monoclinic Sb2Te3 (space group P2_1/m)
functional: r²SCAN+D3(BJ)
onset of strong absorption (10 per μm): 0.783 eV
reflectance at 589 nm: 57.08 %
refractive index at 589 nm: 4.009
extinction coefficient at 589 nm: 3.503
refractive index at 193 nm: 1.006
extinction coefficient at 193 nm: 1.671
lab value: Sb2Te3 (trigonal, R-3m): refractive index = 9

orthorhombic Au4PdY (space group Cmcm)
functional: GGA-PBEsol
density of states within about 0.4 eV of the Fermi level: 0.332 states/eV per atom
shear modulus (Hill average): 28.82 GPa
Young's modulus (Hill average): 81.15 GPa
energy relative to the R3m structure: 12.75 meV/atom
Poisson's ratio (Hill average): 0.408
longitudinal speed of sound in a polycrystal: 3.504 km/s

orthorhombic Ca4TeSF4 (space group Cmmm), +2.4% strain applied along the [010] axis
functional: HSE06
calculated smallest direct gap: 3.571 eV
median energy of the optical transitions: 6.745 eV

tetragonal AlInPAs (space group I4_1md)
functional: PBEsol+D3
volume: 19.3 Å³/atom

hexagonal Au2Lu (space group P6/mmm)
functional: vdW-DF-cx
lowest optical phonon at the zone centre (negative if imaginary): 43.35 cm⁻¹

AgCu3 (space group Pmmn)
functional: EAM (force field)
bulk modulus: 112 GPa

trigonal MoNbSe4 (space group P-3m1)
functional: HSE06
remark: doubtful: it includes the strain energy of another functional's geometry
energy of formation: -0.85 eV/atom

hexagonal Bi2Hf6P (space group P-62m)
functional: MACE-MPA-0 (machine-learned potential)
volume: 21.2 Å³/atom

WMo2TiSe8 (space group P3m1)
functional: rVV10
volume: 21.7 Å³/atom

Zr2TiWSi4 (space group Pm)
functional: r²SCAN
density: 6.862 g/cm³
mean distance to the nearest neighbour: 2.525 Å
lattice constant a: 5.117 Å
lattice constant b: 3.740 Å
lattice constant c: 6.661 Å
β of the conventional cell: 92.06 °

triclinic GaSc2YN4 (space group P1), Cm configuration, 54% heteroatomic pairs
functional: HSE06
lattice constant a: 3.187 Å
lattice constant b: 5.496 Å
lattice constant c: 5.692 Å
density: 5.353 g/cm³
mean distance to the nearest neighbour: 2.162 Å

B6NP4As (space group P3m1)
functional: GGA-PBEsol
shear modulus (Hill average): 98.24 GPa
Young's modulus (Hill average): 248.4 GPa
elastic constant C11: 306.9 GPa
elastic constant C12: 160.1 GPa
elastic constant C13: 38.85 GPa

rhombohedral Sn2Cd2MgSe5 (space group R-3m), R-3m configuration, 40% heteroatomic pairs
functional: optPBE-vdW
calculated band gap: 0.00 eV

orthorhombic CoNb5 (space group Cmmm)
functional: HSE06
calculated band gap: 0.00 eV

Yb2NiPdSb2 (space group P-4m2)
functional: HSE06
remark: 4f levels left out
calculated band gap: 0.00 eV

tetragonal PtPd2Yb (space group P4/mmm), under biaxial strain of +0.8% in the (001) plane
functional: r²SCAN+D3(BJ)-ATM
remark: doubtful: the average over energy may be far from the value at the Fermi level itself, and can even change the other way
density of states within about 0.2 eV of the Fermi level: 4.449 states/eV per atom

tetragonal Al8PtIrFe6 (space group I4/mmm)
functional: vdW-DF-C09
remark: doubtful: it includes the strain energy of another functional's geometry
energy of formation: -0.52 eV/atom

MgHfSi2O7 (space group C2)
functional: sX-LDA
onset of strong absorption (10 per μm): 7.270 eV
reflectance at 589 nm: 6.965 %
refractive index at 589 nm: 1.717
extinction coefficient at 589 nm: 0.000
refractive index at 193 nm: 1.988
extinction coefficient at 193 nm: 0.003

hexagonal Al3CuLiNiZr3 (space group P-62c), under 3 GPa pressure
functional: r²SCAN
density of states within about 0.4 eV of the Fermi level: 0.555 states/eV per atom

Sr4Ir4Ga2PbGe (space group I4mm)
functional: PET-OMAD-S (machine-learned potential)
shear modulus (Hill average): 33.92 GPa
Young's modulus (Hill average): 81.76 GPa
elastic constant C11: 133.6 GPa
elastic constant C12: 15.51 GPa
elastic constant C13: 24.23 GPa
elastic constant C33: 53.30 GPa

orthorhombic ordered Sn0.25Ge0.75S (space group Pmmm)
functional: LDA
remark: doubtful: it includes the strain energy of another functional's geometry
energy of formation: -0.37 eV/atom

SrCu2O3 (space group Pmmn), -0.8% biaxial strain in the (010) plane
functional: PET-MAD-S 1.6 (machine-learned potential)
volume: 13.0 Å³/atom

tetragonal Ni3FeV2 (space group P4/mmm)
functional: GGA-PBEsol
calculated band gap: 0.00 eV

PbHg3TeSe3 (space group Cm)
functional: GGA-PBEsol
mean distance from the Pb site to its 4 nearest neighbours: 2.977 Å

monoclinic AuKCl4 (space group P2_1/c), uniaxial strain ∥ [010]: +2.4%, transverse dimensions constant
functional: WC
remark: doubtful
hole mass (harmonic mean over directions): 3.049 m_e

cubic SnCuNi2 (space group Fm-3m), +0.75% strain applied along the [001] axis
functional: r²SCAN
calculated band gap: 0.00 eV

AlB2-type YSi2
functional: SCAN
volume: 19.0 Å³/atom
lab value: volume = 17.71 Å³/atom (diffraction)

trigonal Bi2Pb2Se5 (space group P-3m1), with the lattice vectors of Pb2Bi2S5
functional: HSE06
calculated band gap: 0.00 eV

tetragonal CaSrSb (space group I4/mmm)
functional: r²SCAN
remark: doubtful
mean electron mass: 0.61 m_e

monoclinic K2Na4I5Cl (space group C2/m), [010]–[001] shear strain: +1.2%
functional: HSE06
mean electron mass: 0.32 m_e

orthorhombic SbVO4 (space group Cmc2_1), with the lattice vectors of SbNbO4
functional: B3LYP
calculated band gap: 3.41 eV

LaIrPdSb2 (space group P4/nmm)
functional: LDA
density of states within about 0.2 eV of the Fermi level: 0.426 states/eV per atom